PdP3 [Im-3]
functional: r²SCAN
K0: 115 GPa

CuBiO₂ [R-3m]
functional: r2SCAN+U
K0: 109 GPa

chalcopyrite MgGeP₂
functional: r²SCAN
K0: 71 GPa

InZnAsTe [R3m]
functional: r2SCAN+rVV10
K0: 56 GPa

FeMn₂KO₆ [Cmcm]
functional: r2SCAN+U
K0: 66 GPa

Mg3MoAs2S2 [P63/mmc]
functional: r²SCAN
K0: 94 GPa

Li2Cd5SiTe8 [I-4m2]
functional: r2SCAN+rVV10
K0: 32 GPa

Pa₃Ge₂ [P4/mbm]
functional: r²SCAN
K0: 114 GPa

MoHg₂O₄ [P2/c]
functional: r2SCAN+rVV10
K0: 67 GPa

ZnSiSe₃ [I-42d]
functional: r2SCAN+rVV10
K0: 43 GPa

Cd₄SiAs₄ [I4₁/amd]
functional: r2SCAN+rVV10
K0: 44 GPa

3R graphite (C)
functional: r2SCAN+rVV10
K0: 164 GPa
lab value: C (diamond, Fd-3m): bulk modulus = 443 GPa